Task: estimate the PBEsol result for SrPd2Ge2 (space group I4/mmm).
Answer: density of states N(E) averaged over approximately EF ± 0.2 eV 0.550 states/eV per atom

Q: What does LDA+U give for Ti3SnO8 (space group P3m1) (remark: doubtful: it includes the strain energy of another functional's geometry)?
A: The alloy formation enthalpy from the P63/mmc parent compounds TiO2 and SnO2 is -13.24 meV per atom.

Q: What does PBEsol give for the (0001) surface of hcp Cd (space group P63/mmc) (10.6 Å film) (remark: doubtful)?
A: The density of states N(E) averaged over approximately EF ± 0.2 eV is 0.239 states/eV per atom.

Task: estimate the r2SCAN result for Cl substituting for Te in maslovite (PtBiTe) (1 in 8).
Answer: density of states N(E) averaged over approximately EF ± 0.4 eV 0.402 states/eV per atom

Q: What does r2SCAN give for cuprostibite (dicopper antimonide) (remark: doubtful: it includes the strain energy of another functional's geometry)?
A: The E_f is 0.03 eV atom⁻¹.
In the lab, it shows a formation enthalpy of -12.6 kJ/mol, or -0.0435 eV/atom (298 K).

Q: What does HSE03 give for the (110) surface of TiPdSi (space group F-43m) (8.2 Å film) (remark: doubtful: the step to a band edge, which was taken from another method's bands, may not hold here)?
A: The IP is 4.17 eV.

Q: What does PBEsol give for a (110) slab of MnFeNi2 (space group Pmmm) (6.0 Å film) (remark: not the ground state)?
A: The surface energy is 2.45 J m-2.

Q: What does PET-OMat-S+D3(BJ) (machine-learned potential) give for WMo2S6 (space group Cm)?
A: The mean atomic volume is 17.5 Å³ per atom.

Task: estimate the r2SCAN result for hexagonal barium titanium trisulfide (space group P63/mmc).
Answer: mean atomic volume 23.2 Å³ per atom
Experiment gives it a volume of 22.92 Å³/atom (diffraction).

Q: What does PBEsol give for a (110) slab of fcc cobalt metal (4.9 Å film)?
A: The surface energy is 2.86 J m-2.
Experiment gives Co (Fm-3m) a mean surface energy of 2.282 J/m² (high temperature, near melting point).

Q: What does PBEsol give for a nanosheet of HfRe2S3Se3 (remark: doubtful)?
A: The IP is 5.17 eV.

Task: estimate the HSE06@PBE result for the (110) surface of 3C-SiC (space group F-43m) (20.1 Å film, hydrogen-capped).
Answer: conduction band minimum below the vacuum level 3.17 eV

Q: What does HSE03 give for V substituting for Ti in pyrochlore La2Ti2O7 (space group Fd-3m) (1 in 8) (remark: doubtful)?
A: The computed widest band gap in the vicinity of the Fermi level is 2.526 eV.
In experiments on undoped La2Ti2O7 (P21), the optical gap is 4.0 eV.

Task: estimate the PBEsol result for a (11-20) slab of Si2CGe (space group R3m) (6.9 Å film) (remark: doubtful: it includes the strain energy of another functional's geometry).
Answer: surface energy 0.74 J m-2

Task: estimate the PBE result for a (10-10) slab of Ti3CN2 (space group P-3m1) (5.2 Å film).
Answer: mean NN distance 1.936 Å, slab thickness between the outermost nuclei 4.018 Å and shortest interatomic distance d_min 1.903 Å

Q: What does PBE give for the (11-20) surface of In2AlP2As (space group P3m1) (6.2 Å film)?
A: The mean NN distance is 2.475 Å, the slab thickness between the outermost nuclei is 4.695 Å and the shortest interatomic distance d_min is 2.332 Å.

Q: What does PET-MAD-S 1.6 (machine-learned potential) give for Ga5AlSbP5 (space group Cm)?
A: The incompressibility is 72 GPa.

Q: What does PBE give for a (010) slab of Pb3Sn2S5 (space group C2/m) (8.4 Å film)?
A: The conduction band minimum below the vacuum level is 3.37 eV.

Q: What does PBEsol give for PbSn4 (space group I-4m2) (remark: without LO-TO splitting)?
A: The highest Γ-point phonon frequency is 175 1/cm.

Q: What does MACE-MPA-0 (machine-learned potential) give for Pb substituting for Ba in cubic perovskite barium ruthenium trioxide (1 in 7)?
A: The substitution energy is 4.00 eV.

Task: estimate the r2SCAN result for a (101) slab of bismuth oxytelluride (Bi2O2Te) (space group I4/mmm) (3.8 Å film).
Answer: computed band gap Eg 1.09 eV

Task: estimate the PBE result for a (11-20) slab of Hg2SSe (space group P3m1) (4.3 Å film).
Answer: IP 5.49 eV

Q: What does optB88-vdW give for a sheet of Sn4S7Se (space group Pm) (1 layer) (remark: doubtful)?
A: The IP is 6.71 eV.

Task: estimate the PBEsol+D3 result for a nanosheet of gallium monosulfide (GaS) (space group R-3m) (2 layers).
Answer: IP 5.80 eV
As measured, GaS (P63/mmc) has an ionisation energy of 6.5 eV (ultraviolet photoemission in ultrahigh vacuum).

Q: What does HSE06 give for diaspore-type ScHO2?
A: The computed widest band gap in the vicinity of the Fermi level is 6.521 eV and the computed ε(lowest unoccupied) − ε(highest occupied) is 6.521 eV.

Task: estimate the MS2 result for ZrTa2Si6 (space group C222).
Answer: density of states N(E) averaged over approximately EF ± 0.4 eV 0.238 states/eV per atom

Task: estimate the PET-MAD-S 1.6 (machine-learned potential) result for Cs2MgZnF6 (space group Fm-3m).
Answer: aggregate shear-wave velocity VS 2.607 km s⁻¹ and Debye temperature from elastic constants 352.3 K

Q: What does MACE-MPA-0 (machine-learned potential) give for KNaTeO3 (space group P3)?
A: The mean atomic volume is 18.4 Å³ per atom.

Q: What does PET-MAD-S 1.6 (machine-learned potential) give for Li2RhPtGa4 (space group R-3m)?
A: The elastic constant C44 is 26.37 GPa.

Task: estimate the PET-OMat-S (machine-learned potential) result for V substituting for W in WMoSeTe3 (space group P3m1) (1 in 4) (remark: doubtful: it includes the strain energy of another functional's geometry).
Answer: substitution energy -0.67 eV

Task: estimate the LDA result for a nanosheet of zirconium(IV) selenide (ZrSe2) (space group P63/mmc) (1 layer).
Answer: computed band gap Eg 0.70 eV
As measured, ZrSe2 (P-3m1) has a band gap of 1.1 eV (film, doped, 1 layer, 300 K, ARPES).

Task: estimate the PBE result for the neutral F vacancy in calcium difluoride (CaF2) (space group I4/mmm) (under +1.5% of biaxial strain in the (001) plane, 24-atom cell).
Answer: net magnetic moment of the simulation cell (spin only) 1 Bohr magnetons and maximum site-projected spin moment 0.200 Bohr magnetons